Calculated properties

| crystal | space group | case | theory | remark | result | observed |
|---|---|---|---|---|---|---|
| WCoGe$_{2}$Si$_{2}$ | P4/mmm, #123 | neutral V$_{\mathrm{Ge}}$ center, 24-atom cell, from the pure elements | HSE06 | doubtful: it includes the strain energy of another functional's geometry | formation energy -0.54 eV | - |
| Nb$_{4}$CrN$_{5}$ (100) | I4/m, #87 | 13.7 Å film | HSE06 | - | density of states within about 0.2 eV of the Fermi level 0.253 states/eV per atom; spin polarisation near the Fermi level -5.30 %; largest spin moment on one atom 2.638 μB | - |
| Sc$_{2}$V$_{2}$O$_{7}$ | C2/m, #12 | - | PBEsol | - | largest spin moment on one atom 0.770 μB | - |
| ZrPd$_{4}$Al$_{3}$ (10$\bar{1}$0) | R$\bar{3}$m, #166 | 3.8 Å film | PBEsol | - | surface energy 1.78 J/m² | - |
| Ti$_{3}$VRu$_{8}$Ni$_{4}$ | I4/mmm, #139 | - | PET-OMat-S (machine-learned potential) | - | shear modulus (Hill average) 97.22 GPa; Young's modulus (Hill average) 254.8 GPa; highest zone-centre vibration of the computed cell 256.7 cm⁻¹; energy of mixing from VRu2Ni and TiRu2Ni in the P4/mmm structure -1.807 meV/atom; Poisson's ratio (Hill average) 0.311; longitudinal speed of sound in a polycrystal 6.042 km/s | - |
| La$_{2}$IrPd (110) | Fm$\bar{3}$m, #225 | 5.0 Å film | SOGGA | - | work function 2.64 eV | - |
| Ti3GeO8 | P-4m2 | Nb substituting for Ti (site 1 of 2), 1 in 12 | r2SCAN+D3(BJ)-ATM | doubtful: the moment doesn't fit the electron count, so bands are partly filled on this k-mesh | calculated widest gap near the Fermi level 2.393 eV; calculated gap between filled and empty levels 0.000 eV | - |
| VNiSi | P3m1, #156 | As$_{\mathrm{Si}}$ center (next to 4 Ni), 1 in 12 | r2SCAN | - | lattice constant a 3.812 Å; lattice constant c 9.753 Å; mean distance from the doped site to its 4 nearest neighbours 2.339 Å; change in volume per atom 0.776 % | - |
| SnGe$_{3}$Te$_{4}$ | R3m, #160 | Hg$_{\mathrm{Ge}}$ center, 1 in 12 | LAK | doubtful: it includes the strain energy of another functional's geometry | substitution energy 0.11 eV | - |
| MgCrF$_{6}$ | P312, #149 | neutral F$_{\mathrm{i}}$ center, 24-atom cell | HSE06 | - | calculated gap between filled and empty levels 2.969 eV; net spin moment of the cell 5 μB; largest spin moment on one atom 1.735 μB | - |
| HfTi$_{4}$C$_{5}$ | C2/m, #12 | neutral V$_{\mathrm{Ti}}$ center (site 2 of 2), 30-atom cell | r2SCAN | - | density of states within about 0.4 eV of the Fermi level 0.260 states/eV per atom | - |
| β-Y2Si2O7 | C2/m | - | PBEsol | - | volume 13.0 Å³ per atom | volume = 12.92 Å³/atom (280 K, diffraction) |
| Cs$_{2}$NaTiBr$_{6}$ | - | (110) slab, about 8 Å thick | PBEsol | - | lattice constant a 7.676 Å; lattice constant b 10.86 Å; mean distance to the nearest neighbour 2.801 Å; height between the outermost atoms 7.100 Å | - |
| Hg$_{2}$Zn$_{2}$STe$_{3}$ | Cm, #8 | Al$_{\mathrm{Zn}}$ center (next to 4 Te), 1 in 8 | r2SCAN | - | substitution energy 0.57 eV | - |
| SnGe$_{2}$Si$_{3}$C$_{2}$ | Pm, #6 | - | HSE06 | - | density of states within about 0.4 eV of the Fermi level 0.147 states/eV per atom | - |
| Ba$_{2}$MgF$_{6}$ (100) | I4/mmm, #139 | 4.0 Å film | r2SCAN | - | electron affinity 1.07 eV | - |
| Sc$_{4}$Li$_{2}$Al$_{3}$Ga | Amm2, #38 | - | r2SCAN | - | volume 20.0 Å³ per atom | - |
| Nb$_{13}$Pd$_{3}$ | Amm2, #38 | Hf$_{\mathrm{Nb}}$ center (site 5 of 7), 1 in 26 | r2SCAN | - | substitution energy -0.03 eV | - |
| Ba$_{3}$Au$_{4}$Al$_{4}$ | I$\bar{4}$2m, #121 | neutral Au$_{\mathrm{i}}$ center, 33-atom cell, from the pure elements | r2SCAN | - | formation energy 0.48 eV | - |
| NbTi2SnS8 | C2 | In substituting for Ti (site 1 of 2), 1 in 8 | HSEsol | - | density of states within about 0.4 eV of the Fermi level 0.184 states/eV per atom | - |
| Sc2ZrO | Cmmm | - | MACE-MPA-0 (machine-learned potential) | - | bulk modulus 113 GPa | - |
| Sr3Zn3Al | P-1 | neutral Zn vacancy (next to 2 Zn), 28-atom cell, from the pure elements | rev-vdW-DF2 | doubtful: it includes the strain energy of another functional's geometry | formation energy 0.75 eV | - |
| Sc2Al3Ge2 | - | (100) film, about 10 Å thick (on the ordered crystal's own axes) | r2SCAN | - | work function 4.01 eV | - |
| CsK$_{4}$CuO$_{2}$Se | P4/mmm, #123 | F$_{\mathrm{O}}$ center, 1 in 8 | PBEsol | - | substitution energy -0.34 eV | - |